DFT results

revTPSS run on AlB2-type MnB2, neutral boron interstitial (B_i), calculated in a cell of 24 atoms finished: density of states within about 0.4 eV of the Fermi energy = 0.325 states/eV per atom, spin polarisation near the Fermi level = 6.98 %, net spin magnetic moment per cell = 0.758 μ_B, largest local spin magnetic moment μ_spin = 2.376 μ_B
DFT (r2SCAN) run on MnBi (P63/mmc), (10-10) surface, 3.7 Å thick layer (remark: doubtful) finished: vacuum work function = 4.2 eV
DFT (PBEsol) run on NbSiC2 (R3m), (11-20) surface, 9.6 Å thick layer finished: vacuum work function = 4.0 eV
AM05 run on monoclinic Ba2BiTaO6, (010) surface, 12.1 Å thick layer finished: computed Eg (direct) = 2.742 eV; vs lab value: Ba2BiTaO6 (R-3): band gap = 3.2 eV (film, 40 nm, optical absorption)
PBE+D3(BJ) run on 3R-TaSe2 (R3m), free-standing 2D crystal, number of layers: 4 finished: energy of cleavage = 0.6 J m-2
DFT (PBEsol) run on Pb3SeTe2 (I4/mmm), (110) surface, 6.3 Å thick layer finished: CBM depth below vacuum = 3.5 eV
SevenNet-0 (machine-learned potential) run on Al4BSb2As3 (Imm2) finished: modulus of rigidity (Hill average) = 28.58 GPa, aggregate Young's modulus Y (VRH) = 75.62 GPa, highest phonon frequency at q = 0 for the cell used in the calculation = 586.5 cm^-1, ΔH_mix relative to Al4BSb5 (Imm2) and Al4BAs5 (Imm2) = -3.805 meV atom⁻¹, ν_VRH = 0.323, Vickers hardness predicted by an empirical model = 4.316 GPa
PBE0@PBE run on phenacite-type Ge3N4, (0001) surface, 4.6 Å thick layer finished: computed Eg (direct) = 2.325 eV
DFT (LDA) run on Cr5Te8 (C2/m), substitutional manganese on the chromium site (MnCr) (7-fold site), 1 in every 10 substituted (remark: doubtful) finished: density of states within about 0.4 eV of the Fermi energy = 0.554 states/eV per atom
HSE06@PBE run on GeSiO4 (P21/c), (010) surface, 6.6 Å thick layer finished: CBM depth below vacuum = 5.2 eV
DFT (PBEsol) run on Mg3Cd3Zn6Se8S4 (Cm) finished: direction-averaged hole mass mh (harmonic mean) = 0.381 m₀, ΔH_mix relative to MgCdZn2S4 (P3m1) and MgCdZn2Se4 (P3m1) = 2.604 meV atom⁻¹
MACE-MPA-0 (machine-learned potential) run on beta-AlGaO3 (C2/m) finished: ΔH_mix relative to Ga2O3 (C2/m) and Al2O3 (C2/m) = 19.36 meV atom⁻¹
DFT (r2SCAN) run on Ge2SiN4 (Pm), substitutional indium on the germanium site (InGe) (site 3 of 4), 1 in every 12 substituted (remark: doubtful: the moment doesn't fit the electron count, so bands are partly filled on this k-mesh) finished: net spin magnetic moment per cell = 0.858 μ_B, largest local spin magnetic moment μ_spin = 0.199 μ_B
r2SCAN+rVV10 run on corundum-type In2O3 (R-3c), (0001) surface, 4.9 Å thick layer finished: ionization energy = 5.7 eV; vs lab value: In2O3 (Ia-3): ionisation energy = 8.15 eV
MACE-MPA-0 (machine-learned potential) run on Hf2S (P63/mmc), neutral oxygen interstitial (O_i), 24-atom supercell, Hf-rich conditions finished: energy of formation = -5.2 eV
MACE-MPA-0 (machine-learned potential) run on SnSiO4 (Cmmm), neutral oxygen vacancy (VO) (4-fold site), pure-element reservoirs, 24-atom supercell finished: energy of formation = 3.6 eV
DFT (PBE) run on Ga2AlAs3 (P3m1), neutral Ga-on-As antisite (next to 1 Al and 3 Ga), 54-atom cell finished: average displacement of first-nearest-neighbor atoms away from the defect site = 0.018 Å, displacement d_max of the most displaced host atom = 0.104 Å
vdW-DF-cx run on IrCuAl4 (I422), (100) surface, 12.1 Å thick layer finished: density of states within about 0.2 eV of the Fermi energy = 0.404 states/eV per atom
DFT (PBE) run on CuAu-I InAlAs2, neutral aluminum vacancy (VAl), -2.4% biaxial (001) strain, 32-atom supercell, elemental reference states (remark: doubtful: it includes the strain energy of another functional's geometry) finished: energy of formation = 3.3 eV
r2SCAN+D3(BJ) run on PdPtSTe (R3m), free-standing 2D crystal, number of layers: 2 finished: mean nearest-neighbour distance = 2.467 Å, vertical height h between the lowest and highest atoms = 10.04 Å, avg. interlayer spacing = 6.278 Å
DFT (LDA) run on AlB3N4 (Pm), substitutional germanium on the aluminum site (GeAl), 1 in every 4 substituted (remark: doubtful: it includes the strain energy of another functional's geometry) finished: energy of substitution = 4.1 eV
DFT (PBE) run on Sn3SiC4 (P-43m), P substituting for Sn, 1 in 12 (remark: doubtful: the moment doesn't fit the electron count, so bands are partly filled on this k-mesh) finished: net spin magnetic moment per cell = 0.629 μ_B, largest local spin magnetic moment μ_spin = 0.013 μ_B
PBEsol+D3(BJ) run on face-centered cubic Au, (111) surface, 16.5 Å thick layer (remark: doubtful: it includes the strain energy of another functional's geometry) finished: γ_surf = 1.8 J m-2; vs lab value: Au (fcc, Fm-3m): mean surface energy = 1.4 J/m²
DFT (PBEsol) run on Ni3Si (Pm-3m), (111) surface, 10.0 Å thick layer finished: vacuum work function = 5.1 eV
DFT (PBEsol) run on NbVN2 (P3m1), (11-20) surface, 6.1 Å thick layer (remark: doubtful: the gap is so narrow that the bands may be crossed or inverted) finished: computed Eg (direct) = 0.128 eV
PBE0@PBE run on hexagonal CdS, (10-10) surface, 7.2 Å thick layer finished: CBM depth below vacuum = 3.7 eV; vs lab value: CdS (P63mc): electron affinity = 4.5 eV (n-type)
DFT (PBE) run on HfZrTi2O8 (P-4m2) (remark: doubtful: the cell and its end members may not have kept one structure) finished: ΔH_mix relative to HfZr3O8 (P-4m2) and HfTi3O8 (P-4m2) = 27.02 meV atom⁻¹
PET-OMat-S (machine-learned potential) run on In2AlN2P (Cm), neutral indium vacancy (VIn) (site 3 of 4), pure-element reservoirs, 36-atom supercell finished: energy of formation = 3.7 eV
DFT (PBEsol) run on orthorhombic ZnGeN2, (010) surface, 13.0 Å thick layer finished: computed Eg (direct) = 1.496 eV; vs lab value: bulk ZnGeN2 (Pna21): band gap = 3.3 eV (approximate value)
DFT (LDA) run on GeSb2STe3 (R3m) (remark: without LO-TO splitting) finished: ω_max(Γ) = 216 cm^-1
SevenNet-0+D3(BJ) (machine-learned potential) run on tetragonal SrTiO3, (100) surface, 8.3 Å thick layer finished: γ_surf = 1.4 J m-2
DFT (LDA) run on HfPtSSe3 (P3m1) finished: density of states within about 0.4 eV of the Fermi energy = 0.159 states/eV per atom